First-principles data

| crystal | space group | system | experimental value | method | remark | result |
|---|---|---|---|---|---|---|
| MgSiN2 | P-6m2, No. 187 | at the lattice parameters of MgGeN2 | - | PBE+D3(BJ) | doubtful | electronic density of states near the Fermi level (within about 0.2 eV) 0.053 states/eV per atom |
| In3Y2N5 | I4/mmm, No. 139 | - | - | PET-OMat-S (machine-learned potential) | - | compression modulus 150 GPa |
| Sc3HfN4 | Pm-3m, No. 221 | - | - | PBEsol | - | formation energy per atom -2.10 eV per atom |
| ordered Sn1.5Si1.5N4 | Pm, No. 6 | (010) plane strained biaxially by -1.2% | - | PBEsol | - | E_strain 4.052 meV per atom; ⟨σ_∥⟩ (tension positive) -3.964 GPa |
| ordered In0.25Ga0.75Te0.25Se0.75 | P3m1, No. 156 | (0001) plane strained biaxially by +3% | - | PBE+D3(BJ) | - | E_strain 11.87 meV per atom; ⟨σ_∥⟩ (tension positive) 2.284 GPa |
| Sc2RuLi | Fm-3m, No. 225 | - | - | SevenNet-0 (machine-learned potential) | - | softest optical mode frequency at q = 0 (negative if unstable) 51.46 cm-1 |
| ScLaSi2O7 | C2, No. 5 | at the lattice parameters of LaLuSi2O7 | - | vdW-DF-cx | doubtful | harmonic average of the effective mass of holes over crystal directions 2.132 m_0 |
| CrW3C2N2 | Fmm2 | +2.4% biaxial strain in the (001) plane, other dimensions held | - | r2SCAN | - | electronic density of states near the Fermi level (within about 0.2 eV) 0.407 states/eV per atom; E_strain 33.75 meV per atom; ⟨σ_∥⟩ (tension positive) 21.67 GPa |
| MnP-type PtGe | Pnma | - | volume 16.14 Å³/atom (diffraction) | PBEsol | - | volume per atom 16.2 Å³ per atom |
| TiWSSe3 | P3m1, No. 156 | (0001) plane strained biaxially by -4.5% | - | LDA | - | electronic density of states near the Fermi level (within about 0.2 eV) 0.321 states/eV per atom |
| PdCo | P3m1, No. 156 | - | PdCo (alloy, Fm-3m): saturation moment per atom 1.165 μB (magnetic induction) | PBE | - | net magnetization 1.06 Bohr magnetons per atom |
| SnSi5C6 | Cm, No. 8 | (001) plane strained biaxially by +1.2% | - | HSE06@PBE | - | calculated VBM–CBM gap 1.91 eV |
| ordered GaP0.875As0.125 | Cm, No. 8 | - | - | MS2 | doubtful: it includes the strain energy of another functional's geometry | formation energy per atom -0.40 eV per atom |
| PbMgLi4O4 | C2/m, No. 12 | - | - | r2SCAN | - | electronic density of states near the Fermi level (within about 0.2 eV) 0.108 states/eV per atom |
| Al2InScO6 | R3, No. 146 | +2% biaxial strain parallel to (11-20), zero out-of-plane strain | - | PBEsol | without LO-TO splitting | top zone-centre optical mode 646 cm-1 |
| WS2 | - | sheet, +1.6% biaxial strain in its plane | - | PBE | - | softest optical mode frequency at q = 0 (negative if unstable) 282.4 cm-1 |
| Cu | Fm-3m, No. 225 | - | transverse speed of sound 2300 m/s (fcc), Debye temperature 342 K (from elastic constants) | LDA | - | transverse wave speed c_T in a polycrystalline solid 2.514 km s⁻¹; Debye characteristic temperature from elastic data 381.4 K |
| ferroelectric LiNbO3 | R3c | +1.6% uniaxial strain along [0001] | - | PET-OMat-S+D3(BJ) (machine-learned potential) | - | E_strain 1.602 meV per atom; uniaxial stress (+ tensile, − compressive) 3.019 GPa |
| Sn2CTe6 | C222, No. 21 | - | - | PET-OMat-S (machine-learned potential) | - | volume per atom 45.2 Å³ per atom |
| pyrite-type CdO2 | - | - | - | HSE06@PBE | - | calculated minimum vertical band gap 3.096 eV |
| NbTa2N3 | Cm, No. 8 | (001) plane strained biaxially by -1.6% | - | MACE-MPA-0 (machine-learned potential) | - | E_strain 10.79 meV per atom; ⟨σ_∥⟩ (tension positive) -10.16 GPa |
| ZrCo2Si2 | I4/mmm, No. 139 | applied [100]–[001] shear of +2.25% | - | PBE | - | calculated VBM–CBM gap 0.00 eV |
| GaTlSeTe | Cm, No. 8 | - | - | optB88-vdW | - | calculated VBM–CBM gap 0.00 eV |
| cinnabar-type HgSe | P3221 | -1% biaxial strain in the (0001) plane | unstrained HgSe (F-43m): band gap 0.0 eV (zero-gap material) | PBE0@PBE | - | calculated VBM–CBM gap 1.59 eV |
| Ag2As2S3Te3 | Cm | +1% biaxial strain in the (001) plane, other dimensions held | - | PBE | - | average nearest-neighbor distance 2.478 Å; shortest Ag–X distance (X in the first shell) 2.582 Å; longest Ag–X distance (X = first-shell neighbor) 3.074 Å |
| TiZrHfS6 | R3, No. 146 | - | - | PBE+D3(BJ) | - | volume per atom 20.5 Å³ per atom |
| rock-salt AlAs | Fm-3m | - | AlAs (F-43m): volume 22.67 Å³/atom (diffraction) | MS2 | - | volume per atom 18.0 Å³ per atom |
| Al6GaSb7 | I-4m2, No. 119 | (001) plane strained biaxially by +0.5% | - | PBE | - | electron effective mass 0.16 m_0 |
| ordered Hf0.25Zr0.75O2 | Amm2, No. 38 | - | - | HSE06@PBE | - | calculated minimum vertical band gap 6.228 eV |
| ordered MoSe1.5Te0.5 | P3m1, No. 156 | (0001) plane strained biaxially by -2.25% | - | MACE-MPA-0+D3(BJ) (machine-learned potential) | - | volume per atom 20.7 Å³ per atom |
| BiAg4 | Ccce, No. 68 | at a pressure of 0.5 GPa | - | PBEsol | - | electronic density of states near the Fermi level (within about 0.2 eV) 0.317 states/eV per atom |
| SnF2Br2 | Cmmm | +2.4% biaxial strain in the (010) plane | - | PET-OMAD-S+D3(BJ) (machine-learned potential) | without LO-TO splitting | top zone-centre optical mode 334 cm-1 |